double perovskite Cs2AgInBr6 (Fm-3m): theory against experiment

### Lattice constant a
| source | value | notes |
|---|---|---|
| DFT-PBEsol | 10.91 Å | calculated |
| DFT-r2SCAN | 11.06 Å | calculated |
| DFT-PBE | 11.21 Å | calculated |
| lab | 11 Å | cubic double perovskite, powder, XRD |

### Band gap
| source | value | notes |
|---|---|---|
| DFT-HSE06 | 1.33 eV | calculated |
| DFT-PBE | 0.21 eV | calculated |
| DFT-r2SCAN | 0.72 eV | calculated |
| PBE+D3 | 0.22 eV | calculated |
| TPSS | 0.38 eV | calculated |
| HSE03 | 0.96 eV | calculated |
| PBE+D3(BJ) | 0.19 eV | calculated |
| r2SCAN+D3(BJ)+SOC | 0.70 eV | calculated |
| an optimally tuned hybrid with spin-orbit coupling | 2.53 eV | calculated |
| DFT-PBEsol | 0.00 eV | calculated |
| HSEsol | 1.24 eV | calculated |
| PBEsol+D3(BJ) | 0.00 eV | calculated |
| PBE0 | 1.88 eV | calculated |
| DFT (LDA) | 0.00 eV | calculated |
| lab | 2.36 eV | optical gap, powder, diffuse reflectance |